LDA (VWN) predicts that 1T-TaS2 [P-3m1] has a DOS within ~0.4 eV of E_F of 0.473 states/eV per atom. N12-SX gives the magnesium cadmium hafnium nitride MgCd2Hf3N6 [P31m] a directionally averaged hole effective mass (harmonic mean) of 0.480 m0. DSH predicts that a neutral aluminum vacancy (site 2 of 2) in AlB2N3 [Pm] (calculated in a cell of 48 atoms) (remark: doubtful) has a calculated widest band gap in the vicinity of the Fermi level of 2.639 eV. DD-RSH-CAM gives a niobium substitutional on silicon (site 2 of 4) in SiO2 [P1] (doped with 25% niobium) a calculated HOMO-LUMO energy gap ΔE_HL of 6.608 eV and a total magnetic moment per cell of 1 Bohr magnetons. DFT (LDA) gives a phosphorus substitutional on oxygen (site 1 of 6) in zinc bismuth vanadium oxide Zn2BiVO6 [P-1] (1 of 24 replaced) a total magnetic moment per cell of 1 Bohr magnetons and a highest spin moment of any atom of 0.712 Bohr magnetons. PET-OMAD-S (machine-learned potential) gives the indium gallium aluminum arsenide In2GaAl2As5 [Imm2] (remark: without LO-TO splitting) a top zone-centre optical mode of 362 1/cm. hybrid DFT (HSE06) predicts that a neutral nickel vacancy in Na4NiTeO6 [P-1] (vs. pure elements, 48 atoms/cell) (remark: doubtful: it includes the strain energy of another functional's geometry) has an energy of formation of 5.94 eV. DFT (LDA) predicts that the (11-20) surface of Zr2N2S [P-3m1] (3.6 Å film) has an IP of 5.00 eV. r2SCAN+rVV10 gives an iron substitutional on vanadium in alpha-V2O5 [Pmmn] (1 of 8 replaced) a substitution energy of 5.52 eV. HISS gives a (11-20) slab of Sc2AsSe [R-3m] (film 9.5 angstroms in thickness) a calculated band gap E_g of 0.00 eV. DFT-PBEsol gives a neutral C-on-Al antisite (next to 6 Al and 6 Hf) in Hf3NbAl2C2 [P3m1] (32-atom cell, from the pure elements) an energy of formation of 3.40 eV. hybrid DFT (HSE06) predicts that a platinum substitutional on copper in chalcopyrite CuGaSe2 [I-42d] (doped with 10% platinum) has a calculated widest band gap in the vicinity of the Fermi level of 0.991 eV, a calculated HOMO-LUMO energy gap ΔE_HL of 0.991 eV, a total magnetic moment per cell of 1 Bohr magnetons and a highest spin moment of any atom of 0.511 Bohr magnetons. In the lab, undoped CuGaSe2 (I-42d) shows a band gap of 1.63 eV. HISS predicts that Cl substituting for O (site 3 of 4) in AsNbO4 [Pc] (1 in 16) has a calculated widest band gap in the vicinity of the Fermi level of 2.579 eV, a calculated HOMO-LUMO energy gap ΔE_HL of 2.579 eV, a total magnetic moment per cell of 1 Bohr magnetons and a highest spin moment of any atom of 0.513 Bohr magnetons. HSE12+SOC gives the magnesium osmium oxide MgOsO4 [Cmmm] a calculated band gap E_g of 2.32 eV. TASK gives the neutral silver self-interstitial in lithium calcium silver chloride LiCa2AgCl6 [R3] (calculated in a cell of 30 atoms) (remark: doubtful) a total magnetic moment per cell of 1 Bohr magnetons. hybrid DFT (HSE06) gives a neutral Al vacancy (4-fold site) in Ti2CoAl2 [I4mm] (25-atom cell) a DOS within ~0.4 eV of E_F of 0.539 states/eV per atom. hybrid DFT (HSE06) predicts that Cs4In2SeCl9 [Cm] (two widely spaced dopants) has a calculated HOMO-LUMO energy gap ΔE_HL of 1.576 eV, a total magnetic moment per cell of 2 Bohr magnetons and a highest spin moment of any atom of 0.647 Bohr magnetons. HSE03 gives CoPd2 intermetallic [C2/m] a net magnetic moment μ of 0.93 μB per atom. hybrid DFT (HSE06) predicts that CuAgSb2S4 [Pmn2_1] has a density ρ of 5.021 g cm⁻³, an average nearest-neighbor distance of 2.396 angstrom, a lattice parameter a of 3.840 angstrom, a length of lattice vector b of 6.180 angstrom, a lattice parameter c of 15.14 angstrom and a mean interatomic distance between copper and its 4 nearest neighbouring atoms of 2.355 angstrom. PBEsol+DMFT predicts that Pd2CuAl intermetallic [I4/mmm] has a largest screened d-shell local moment in the paramagnetic phase of 0.000 Bohr magnetons and a max. instantaneous d moment of 0.669 Bohr magnetons. DFT-PBEsol gives a (110) slab of Sc8RuCu2 intermetallic [C2/m] (film 4.5 angstroms in thickness) a γ_surf of 1.43 J m-2. DFT (LDA) predicts that neutral fluorine at an interstitial site in Ga7P3As2Sb2 [Cm] (vs. pure elements, 42 atoms/cell) (remark: doubtful: it includes the strain energy of another functional's geometry) has an energy of formation of -2.50 eV. DFT (r2SCAN) predicts that a (101) slab of silver fluoride AgF2 [I4/mcm] (film 6.1 angstroms in thickness) has a calculated band gap E_g of 0.00 eV. Experimentally, bulk AgF2 (alpha-AgF2, Pbca) has a band gap of 2.2 eV (ceramic, spectroscopic ellipsometry). DFT (r2SCAN) predicts that CdZnSiGeAs4 [I-4] has a G_H of 38.71 GPa, a Young's modulus E in the Hill approximation of 97.91 GPa, a stiffness matrix element C11 of 106.4 GPa, a stiffness matrix element C12 of 49.76 GPa, a stiffness matrix element C13 of 52.83 GPa and a stiffness matrix element C33 of 100.0 GPa. AM05 predicts that Si substituting for Ge (3-fold site) in Ca3Pt2Rh2Ge4 [C2/m] (1 in 12) (remark: doubtful: it includes the strain energy of another functional's geometry) has a substitution energy of -0.26 eV. DFT (LDA) predicts that a neutral magnesium vacancy (site 1 of 2) in magnesium cadmium zinc oxide Mg2Cd2Zn3O7 [R3m] (vs. pure elements, 42 atoms/cell) (remark: doubtful: it includes the strain energy of another functional's geometry) has an energy of formation of 8.92 eV. hybrid DFT (HSE06) gives a (100) slab of MnNiCu2 intermetallic [I-4m2] (film 7.2 angstroms in thickness) (remark: doubtful: it includes the strain energy of another functional's geometry) a γ_surf of 1.53 J m-2. DFT (r2SCAN) predicts that Ta2CuAl5 intermetallic [P4/mmm] has a DOS within ~0.4 eV of E_F of 0.497 states/eV per atom. MS-B86bl gives HfZr3C2 [P-3m1] a DOS within ~0.4 eV of E_F of 0.752 states/eV per atom. DFT (r2SCAN) gives CsC [Pnma] a volume of 31.5 Å³/atom. HSE03 gives In4GaAl2As7 [P1] a calculated widest band gap in the vicinity of the Fermi level of 0.980 eV and a calculated HOMO-LUMO energy gap ΔE_HL of 0.980 eV. DFT (LDA) predicts that the (11-20) surface of ZrCuGa [P-6m2] (4.1 Å film) has a DOS within ~0.2 eV of E_F of 1.237 states/eV per atom.